DFT results

LiGaGe₂O₆ (C2/c, #15)
functional: r²SCAN+U
mean atomic volume: 10.6 A^3/atom

rock-salt LuBi (Fm-3m)
functional: r²SCAN+rVV10
mean atomic volume: 29.3 A^3/atom

Nb₅S₄ (I4/m, #87)
functional: DFT (r2SCAN)
mean atomic volume: 17.3 A^3/atom

ZrTa₂C (P4/nmm, #129)
functional: DFT (r2SCAN)
mean atomic volume: 15.9 A^3/atom

LiSrTl₄ (Cmcm, #63)
functional: DFT (r2SCAN)
mean atomic volume: 27.4 A^3/atom

Rb3YF6 (P21/c)
functional: r²SCAN0
mean atomic volume: 20.6 A^3/atom
experiment: Rb3YF6 (I4/mmm): volume = 20.16 Å³/atom (diffraction)

KGe₃As₃ (Pnma, #62)
functional: DFT (r2SCAN)
mean atomic volume: 26.9 A^3/atom

Na2LiUO4 (I4/mmm)
functional: DFT (r2SCAN)
mean atomic volume: 13.0 A^3/atom